Calculated properties

PrW₂B₆ [Immm] by DFT-PBE => bulk modulus B_0 244 GPa
Pr₄Be₃Si₃B₆ [Amm2] by DFT-PBE => formation energy -0.53 eV/atom
ferrous chloride [P31m] by r2SCAN+rVV10 => ρ_calc 3.44 g/cm3, cohesive energy per atom 3.66 eV/atom; vs expt.: FeCl2 (R-3m): cohesive energy 3.47 eV per atom (heats of formation); FeCl2 (lawrencite, R-3m): density 3.16 g/cm³ (specific gravity)
Cs₂KMnO₄ [P2₁/m] by DFT (r2SCAN) => ρ_calc 4.13 g/cm3, E_hull (compound itself excluded from the hull) -11 meV atom⁻¹, cohesive energy per atom 4.00 eV/atom
tellurium trioxide [R-3] by r2SCAN+rVV10 => bulk modulus B_0 57 GPa
KCoS₂ [C2/c] by DFT (r2SCAN) => formation energy -0.82 eV/atom
K2CoGeO4 [I-4] by r2SCAN+U => ρ_calc 3.75 g/cm3, E_hull (compound itself excluded from the hull) -34 meV atom⁻¹
LaHgGa [P6₃/mmc] by DFT-PBEsol => formation energy -0.60 eV/atom
MnIr [I4₁/amd] by DFT (r2SCAN) => ρ_calc 15.08 g/cm3, E_hull (compound itself excluded from the hull) 30 meV atom⁻¹, cohesive energy per atom 5.62 eV/atom, electronic density of states at the Fermi level N(E_F) 0.55 per eV per atom
LuTl3B [Pm-3m] by DFT (r2SCAN) => atomic volume 24.4 Å³/atom
V₂FePd₃ [Cmmm] by DFT (r2SCAN) => atomic volume 14.2 Å³/atom
SrLaMnO4 [I4mm] by r2SCAN+U+rVV10 (remark: the magnetic order is undecided) => maximum atomic magnetic moment μ_max 3.36 μ_B, net magnetization 0.50 T, absolute spin polarisation at the Fermi level 100 %, min(E_non-FM) − E_FM 2 meV per magnetic atom; vs expt.: SrLaMnO4 (alloy, I4/mmm): ordered moment 3.3 μB (for Mn, powder neutron diffraction)
Ir₂In₅ [I4/mmm] by DFT (r2SCAN) => ρ_calc 10.13 g/cm3, E_hull (compound itself excluded from the hull) 29 meV atom⁻¹, cohesive energy per atom 3.99 eV/atom, electronic density of states at the Fermi level N(E_F) 0.48 per eV per atom
ScAlBC [P-3m1] by DFT (r2SCAN) => formation energy -0.61 eV/atom
Tl₂MnBr₅ [P3] by r2SCAN+U+rVV10 => atomic volume 35.0 Å³/atom
Ta3IrB6 [Pmmn] by DFT-PBE => net magnetization 0.00 μ_B/atom
CrNiSi [Cmcm] by DFT (r2SCAN) => bulk modulus B_0 169 GPa
bismuth ferrite [Pmc2₁] by r2SCAN+U => formation energy -1.52 eV/atom
indium oxyhydroxide [Pmn2₁] by DFT-PBE => atomic volume 10.4 Å³/atom; vs expt.: volume 9.80 Å³/atom (diffraction)
Fe₃As [P6₃/mmc] by DFT (r2SCAN) => atomic volume 12.6 Å³/atom
Ba₂Ac₄CoIn₂ [Immm] by DFT (r2SCAN) => atomic volume 38.8 Å³/atom
BaMgTi2O6 [P-31m] by DFT (r2SCAN) => atomic volume 14.2 Å³/atom
Sr₃CdTiN₄ [P4/nmm] by DFT (r2SCAN) => calculated electronic band gap 0.69 eV
ferric oxide [P-1] by r2SCAN+U => ρ_calc 4.83 g/cm3, E_hull (compound itself excluded from the hull) 69 meV atom⁻¹; vs expt.: Fe2O3 (hematite, R-3c): density 5.1 g/cm³ (natural mineral)